Simulation summary

r2SCAN meta-GGA predicts that ordered Sr0.75Ca0.25Au (Im-3m) has an electric field gradient Vzz at Sr of -1.43 ×10²¹ V/m², a Sr quadrupolar asymmetry parameter ηQ of 0.00, a magnitude of e²qQ/h at the Sr site of 10.5 MHz, a highest NQR transition frequency for Sr of 1.76 MHz and an electric field gradient Vzz at Ca of 0.00 ×10²¹ V/m². r2SCAN meta-GGA gives intermetallic MoIr2Pt (Ama2) an electric field gradient Vzz at Mo of -2.11 ×10²¹ V/m², a Mo quadrupolar asymmetry parameter ηQ of 0.35, a magnitude of e²qQ/h at the Mo site of 1.12 MHz and a highest NQR transition frequency for Mo of 0.329 MHz. r2SCAN+rVV10 gives C24H18Cl2N2PdS2 (P-1) an electric field gradient Vzz at N of -8.09 ×10²¹ V/m², a N quadrupolar asymmetry parameter ηQ of 0.29, a magnitude of e²qQ/h at the N site of 4.00 MHz, a highest NQR transition frequency for N of 3.29 MHz, an electric field gradient Vzz at S of -16.8 ×10²¹ V/m² and a S quadrupolar asymmetry parameter ηQ of 0.68. r2SCAN meta-GGA predicts that intermetallic YZrPd4Al2 (P-6m2) has an electric field gradient Vzz at Al of 3.43 ×10²¹ V/m², an Al quadrupolar asymmetry parameter ηQ of 0.00, a magnitude of e²qQ/h at the Al site of 12.1 MHz and a highest NQR transition frequency for Al of 3.64 MHz. r2SCAN+rVV10 predicts that Li2Tl2Se3S (C2) has an electric field gradient Vzz at S of -12.3 ×10²¹ V/m², a S quadrupolar asymmetry parameter ηQ of 0.72, a magnitude of e²qQ/h at the S site of 20.7 MHz and a highest NQR transition frequency for S of 11.2 MHz. r2SCAN+rVV10 predicts that Th3P4-type Th3As4 has an electric field gradient Vzz at Th of 3.40 ×10²¹ V/m², a Th quadrupolar asymmetry parameter ηQ of 0.00, a magnitude of e²qQ/h at the Th site of 256 MHz, a highest NQR transition frequency for Th of 76.8 MHz, an electric field gradient Vzz at As of -1.07 ×10²¹ V/m² and an As quadrupolar asymmetry parameter ηQ of 0.00. r2SCAN meta-GGA gives Zr2SiAsS2 (P-4m2) an electric field gradient Vzz at As of -14.2 ×10²¹ V/m², an As quadrupolar asymmetry parameter ηQ of 0.00, a magnitude of e²qQ/h at the As site of 107 MHz, a highest NQR transition frequency for As of 53.4 MHz, an electric field gradient Vzz at S of -2.34 ×10²¹ V/m² and a S quadrupolar asymmetry parameter ηQ of 0.21. r2SCAN+rVV10 gives CdZrI6 (P-31m) an electric field gradient Vzz at I of -26.9 ×10²¹ V/m², an I quadrupolar asymmetry parameter ηQ of 0.51, a magnitude of e²qQ/h at the I site of 448 MHz and a highest NQR transition frequency for I of 129 MHz. r2SCAN meta-GGA predicts that Li4CeY3Se8 (R-3m) has an electric field gradient Vzz at Y of 0.82 ×10²¹ V/m² and an Y quadrupolar asymmetry parameter ηQ of 0.37. r2SCAN meta-GGA predicts that Nb4AuAl (Cmmm) has an electric field gradient Vzz at Al of -2.90 ×10²¹ V/m², an Al quadrupolar asymmetry parameter ηQ of 0.09, a magnitude of e²qQ/h at the Al site of 10.3 MHz and a highest NQR transition frequency for Al of 3.08 MHz. r2SCAN meta-GGA predicts that La2Co2SnC (Immm) has an electric field gradient Vzz at La of 10.2 ×10²¹ V/m², a La quadrupolar asymmetry parameter ηQ of 0.33, a magnitude of e²qQ/h at the La site of 50.7 MHz, a highest NQR transition frequency for La of 10.7 MHz, an electric field gradient Vzz at Co of 1.56 ×10²¹ V/m² and a Co quadrupolar asymmetry parameter ηQ of 0.91. r2SCAN meta-GGA predicts that Sr2Fe4CP3 (Amm2) has an electric field gradient Vzz at Fe of 2.39 ×10²¹ V/m², a Fe quadrupolar asymmetry parameter ηQ of 0.26, an electric field gradient Vzz at C of 2.39 ×10²¹ V/m² and a C quadrupolar asymmetry parameter ηQ of 0.12. r2SCAN meta-GGA gives intermetallic Y3Fe2Co7 (R-3m) an electric field gradient Vzz at Fe of -5.37 ×10²¹ V/m² and a Fe quadrupolar asymmetry parameter ηQ of 0.00. r2SCAN meta-GGA gives intermetallic LaAu2In4 (Pnma) an electric field gradient Vzz at La of 6.67 ×10²¹ V/m², a La quadrupolar asymmetry parameter ηQ of 0.61, a magnitude of e²qQ/h at the La site of 33.2 MHz and a highest NQR transition frequency for La of 6.85 MHz. r2SCAN meta-GGA gives Ti2Mn2Ir2GaGe (P-4m2) an electric field gradient Vzz at Mn of 2.70 ×10²¹ V/m², a Mn quadrupolar asymmetry parameter ηQ of 0.31, a magnitude of e²qQ/h at the Mn site of 21.5 MHz, a highest NQR transition frequency for Mn of 6.33 MHz, an electric field gradient Vzz at Ga of 2.25 ×10²¹ V/m² and a Ga quadrupolar asymmetry parameter ηQ of 0.00. r2SCAN meta-GGA predicts that the hafnium titanium tin carbide HfTiSnC (P-6m2) has an electric field gradient Vzz at Hf of 12.3 ×10²¹ V/m², a Hf quadrupolar asymmetry parameter ηQ of 0.00, a magnitude of e²qQ/h at the Hf site of 1001 MHz, a highest NQR transition frequency for Hf of 215 MHz, an electric field gradient Vzz at Ti of 1.65 ×10²¹ V/m² and a Ti quadrupolar asymmetry parameter ηQ of 0.00. r2SCAN meta-GGA gives TiO2 (titanium dioxide) (I4/mmm) an electric field gradient Vzz at Ti of 1.48 ×10²¹ V/m², a Ti quadrupolar asymmetry parameter ηQ of 0.47, a magnitude of e²qQ/h at the Ti site of 8.82 MHz and a highest NQR transition frequency for Ti of 1.85 MHz. In experiments on TiO2 (I41/amd), the quadrupole coupling is 4.79 MHz (for Ti, for ⁴⁹Ti, at room temperature, by nuclear magnetic resonance, on a powder). In experiments on TiO2 (P42/mnm), the field gradient asymmetry is 0.19 (for Ti, at room temperature, by nuclear magnetic resonance, on a powder). r2SCAN+rVV10 gives the lanthanum gallium nitride La3GaN (Imma) an electric field gradient Vzz at Ga of 0.22 ×10²¹ V/m², a Ga quadrupolar asymmetry parameter ηQ of 0.86, a magnitude of e²qQ/h at the Ga site of 0.914 MHz, a highest NQR transition frequency for Ga of 0.510 MHz, an electric field gradient Vzz at N of -0.09 ×10²¹ V/m² and a N quadrupolar asymmetry parameter ηQ of 0.04. r2SCAN meta-GGA predicts that NaSeO2Br (P2_1/m) has an electric field gradient Vzz at Na of -0.34 ×10²¹ V/m², a Na quadrupolar asymmetry parameter ηQ of 0.73, a magnitude of e²qQ/h at the Na site of 0.861 MHz, a highest NQR transition frequency for Na of 0.467 MHz, an electric field gradient Vzz at Se of -39.5 ×10²¹ V/m² and a Se quadrupolar asymmetry parameter ηQ of 0.53. r2SCAN meta-GGA predicts that the lithium strontium nitride Li4SrN2 (I4_1/amd) has an electric field gradient Vzz at Sr of -7.90 ×10²¹ V/m², a Sr quadrupolar asymmetry parameter ηQ of 0.00, a magnitude of e²qQ/h at the Sr site of 58.2 MHz, a highest NQR transition frequency for Sr of 9.70 MHz, an electric field gradient Vzz at N of -0.60 ×10²¹ V/m² and a N quadrupolar asymmetry parameter ηQ of 0.88. r2SCAN+rVV10 predicts that Sr4SiP4 (P4_2/nmc) has an electric field gradient Vzz at P of 6.89 ×10²¹ V/m² and a P quadrupolar asymmetry parameter ηQ of 0.48. r2SCAN+rVV10 gives CdZnTeSe (R3m) an electric field gradient Vzz at Te of 1.20 ×10²¹ V/m², a Te quadrupolar asymmetry parameter ηQ of 0.00, an electric field gradient Vzz at Se of 0.37 ×10²¹ V/m² and a Se quadrupolar asymmetry parameter ηQ of 0.00. r2SCAN meta-GGA gives intermetallic La5Co2Zn (I4/mcm) an electric field gradient Vzz at Co of 3.46 ×10²¹ V/m², a Co quadrupolar asymmetry parameter ηQ of 0.15, a magnitude of e²qQ/h at the Co site of 35.2 MHz and a highest NQR transition frequency for Co of 7.52 MHz. r2SCAN+rVV10 gives YCu2Sb2O4S2 (I4/mmm) an electric field gradient Vzz at Sb of -18.3 ×10²¹ V/m², a Sb quadrupolar asymmetry parameter ηQ of 0.00, a magnitude of e²qQ/h at the Sb site of 240 MHz, a highest NQR transition frequency for Sb of 72.0 MHz, an electric field gradient Vzz at O of 7.58 ×10²¹ V/m² and an O quadrupolar asymmetry parameter ηQ of 0.98.